Simulation summary

## GeTeS (#14)
r2SCAN+rVV10 results
calculated direct band gap: 1.21 eV

## Lu(SeO<sub>3</sub>)F (#11)
HSE06 results
calculated direct band gap: 5.64 eV
calculated electronic band gap E<sub>g</sub> with SOC included: 5.53 eV
D<sub>calc</sub>: 5.50 g/cm^3
energy relative to the most stable decomposition products: -18 meV atom⁻¹

## LaAgTe2 (P21/c), no spin
r2SCAN+rVV10 results
calculated direct band gap: 0.97 eV

## wolframite-type ScTaO4 (P2/c)
HSE06 results
calculated direct band gap: 5.83 eV
calculated electronic band gap E<sub>g</sub> with SOC included: 5.82 eV
D<sub>calc</sub>: 6.91 g/cm^3
energy relative to the most stable decomposition products: -68 meV atom⁻¹

## In6WO12 (R-3)
HSE06 results
calculated direct band gap: 3.72 eV
calculated electronic band gap E<sub>g</sub> with SOC included: 3.70 eV

## La<sub>2</sub>CoPtO<sub>6</sub> (#14)
r2SCAN+U results
calculated direct band gap: 2.26 eV
calculated electronic band gap E<sub>g</sub> with SOC included: 2.21 eV

## Y6Bi17TcO36 (P1)
HSEsol results
calculated direct band gap: 2.69 eV
D<sub>calc</sub>: 7.87 g/cm^3
energy relative to the most stable decomposition products: 114 meV atom⁻¹

## CaAl2Si2-type BaMg<sub>2</sub>As<sub>2</sub> (#164)
HSE06 results
calculated direct band gap: 2.16 eV

## spinel CdIn<sub>2</sub>O<sub>4</sub>
HSE06 results
calculated direct band gap: 2.65 eV
calculated electronic band gap E<sub>g</sub> with SOC included: 2.57 eV

## β-BiFeO<sub>3</sub> (#62)
r²SCAN results
calculated direct band gap: 1.57 eV

## Ag<sub>2</sub>HgSnTeSe<sub>3</sub> (#8)
HSE06 results
calculated direct band gap: 0.28 eV
calculated electronic band gap E<sub>g</sub> with SOC included: 0.21 eV

## RbPrTe<sub>4</sub> (#125)
HSE06 results
remark: 4f levels left out
calculated direct band gap: 1.61 eV
calculated electronic band gap E<sub>g</sub> with SOC included: 0.78 eV

## BaTeS<sub>3</sub> (#62)
HSE06 results
calculated direct band gap: 2.95 eV
calculated electronic band gap E<sub>g</sub> with SOC included: 2.69 eV

## KEr2CuSe4 (Cmcm)
HSE06 results
remark: 4f levels left out
calculated direct band gap: 1.98 eV
calculated electronic band gap E<sub>g</sub> with SOC included: 1.71 eV

## Lu<sub>6</sub>Ge<sub>4</sub>O<sub>17</sub> (#13)
HSE06 results
calculated direct band gap: 5.38 eV
calculated electronic band gap E<sub>g</sub> with SOC included: 5.36 eV
D<sub>calc</sub>: 7.24 g/cm^3
energy relative to the most stable decomposition products: -8 meV atom⁻¹

## alpha-SnS
HSE06 results
calculated direct band gap: 1.32 eV
calculated electronic band gap E<sub>g</sub> with SOC included: 1.09 eV
expt.: smallest direct gap = 1.3 eV (orthorhombic), band gap = 1.05 eV (alpha-SnS, orthorhombic Pnma)

## YMnW2O8 (P2/c)
r2SCANh results
calculated direct band gap: 0.61 eV
D<sub>calc</sub>: 7.41 g/cm^3
energy relative to the most stable decomposition products: 52 meV atom⁻¹

## Mg<sub>2</sub>SeS (#166)
HSEsol results
calculated direct band gap: 3.73 eV
D<sub>calc</sub>: 3.57 g/cm^3
energy relative to the most stable decomposition products: 12 meV atom⁻¹

## SrAl<sub>2</sub>O<sub>4</sub> (#14)
HSE06 results
calculated direct band gap: 6.16 eV
expt.: SrAl2O4 (P21): optical gap = 6.5 eV (onset of fundamental absorption in VUV spectra)

## DyCuOSe (#129)
HSE06 results
remark: 4f levels left out
calculated direct band gap: 2.38 eV

## ReSbO6 (P4/mmm)
r²SCAN results
calculated direct band gap: 1.96 eV

## CuSbS<sub>2</sub> (#62)
HSE06 results
calculated direct band gap: 1.67 eV
calculated electronic band gap E<sub>g</sub> with SOC included: 1.61 eV
D<sub>calc</sub>: 4.42 g/cm^3
energy relative to the most stable decomposition products: 26 meV atom⁻¹
expt.: smallest direct gap = 1.6 eV (300 K, optical absorption), band gap = 1.5 eV, density = 4.95 g/cm³ (chalcostibite)

## breyite (CaSiO<sub>3</sub>)
HSE06 results
calculated direct band gap: 6.66 eV

## MgBeSe<sub>2</sub> (#122)
HSE06 results
calculated direct band gap: 3.65 eV
calculated electronic band gap E<sub>g</sub> with SOC included: 3.52 eV

## Zn<sub>3</sub>Mo<sub>2</sub>O<sub>9</sub> (#11)
PBEsol results
calculated direct band gap: 3.00 eV

## orthorhombic CsDyZnSe₃ (Cmcm)
HSE06 results
remark: 4f levels left out
calculated direct band gap: 3.09 eV
calculated electronic band gap E<sub>g</sub> with SOC included: 2.91 eV

## perovskite PrGaO<sub>3</sub>
HSE06 results
remark: 4f levels left out
calculated direct band gap: 5.60 eV
calculated electronic band gap E<sub>g</sub> with SOC included: 5.52 eV

## Mg3Te2Se (Cc)
HSE06 results
calculated direct band gap: 3.20 eV

## CaZnO<sub>2</sub> (#123)
HSE06 results
calculated direct band gap: 2.74 eV

## Sr<sub>3</sub>Ta<sub>4</sub>O<sub>12</sub>F<sub>2</sub> (#166)
HSE06 results
calculated direct band gap: 5.26 eV

## CaBe<sub>2</sub>N<sub>2</sub> (#164)
HSE06 results
calculated direct band gap: 4.23 eV

## AgCuHgGeTe<sub>4</sub> (#82)
HSE06 results
calculated direct band gap: 0.22 eV
calculated electronic band gap E<sub>g</sub> with SOC included: 0.00 eV